| Compound | Space group | Case | Method | Remark | Volume [Å³/atom] | expt. |
|---|---|---|---|---|---|---|
| Mn3Co4Ge | Fmmm | - | PBEsol | doubtful: it relaxed to a cell whose proportions differ from the given one's by over 8% | 11.2 | - |
| iron diindium tetrasulfide (FeIn₂S₄) | I-4 | -1% biaxial strain in the (110) plane | PET-OMat-S (machine-learned potential) | - | 24.4 | - |
| Ta3N5 | Cmcm | +0.5% biaxial strain in the (100) plane | r2SCAN | - | 12.9 | unstrained Ta3N5 (Cmcm): volume 12.73 Å³/atom (diffraction) |
| NbWCo₁₀ | P312 | at 4.5 GPa | SevenNet-0 (machine-learned potential) | - | 11.5 | - |
| scandium oxyiodide (ScOI) | C2/m | -3% biaxial strain in the (100) plane | r2SCAN+D3(BJ) | - | 21.3 | - |
| Zr₈Co₃Cu | C222 | -0.5% biaxial strain in the (010) plane | EAM (force field) | - | 18.0 | - |
| Mo2Ir3Zn | P4/mmm | - | r2SCAN | - | 14.4 | - |
| NbN | Cmcm | - | PBEsol | - | 10.6 | NbN (Fm-3m): volume 10.52 Å³/atom (diffraction) |
| PtCoAl | P-62m | - | EAM (force field) | - | 14.0 | - |
| CaMgTi₄O₁₀ | Amm2 | +0.5% uniaxial strain along [001] | PBEsol | - | 13.9 | - |
| C₂₃H₁₁F₅O₂S₂ | P-1 | at 1.5 GPa | rVV10 | - | 9.7 | C23H11F5O2S2 (P-1) at ambient pressure: volume 11.21 Å³/atom (293 K, diffraction) |
| TiTaMoCo | F-43m | - | EAM (force field) | - | 15.6 | - |
| YbPt5 | Cm | +2% biaxial strain in the (001) plane | PBEsol | - | 17.2 | - |
| In3BN4 | Imm2 | - | PET-MAD-S 1.6 (machine-learned potential) | - | 13.3 | - |
| high-temperature tetragonal niobyl phosphate | - | - | HSE06 | - | 12.1 | NbPO5 (P4/n): volume 11.97 Å³/atom (298 K, diffraction) |
| hcp vanadium metal | - | - | LDA | - | 12.9 | V (Im-3m): volume 13.85 Å³/atom (300 K, diffraction) |
| zinc telluride (ZnTe) | P6₄22 | -2.4% biaxial strain in the (11-20) plane | r2SCAN | - | 25.1 | unstrained ZnTe (F-43m): volume 28.08 Å³/atom (diffraction) |
| TiRuIr₂Si₅ | P3m1 | - | PET-OMat-S (machine-learned potential) | - | 15.9 | - |
| BaCa₃Ge₄O₁₂ | Pm | -1.2% biaxial strain in the (100) plane | PET-OMat-S (machine-learned potential) | - | 11.1 | - |
| MgCd₃S₄ | I-42m | - | HSE06 | - | 24.8 | - |
| V₄Fe₄Co | I4/mmm | - | r2SCAN | doubtful | 12.0 | - |
| diantimony tritelluride (Sb₂Te₃) | R-3m | - | rev-vdW-DF2 | - | 31.9 | - |
| La₄CoAg₂ | C2/m | at 6 GPa | PBEsol | - | 23.1 | - |
| NbSi₅C₆ | P-4m2 | - | PET-MAD-S 1.6 (machine-learned potential) | - | 11.0 | - |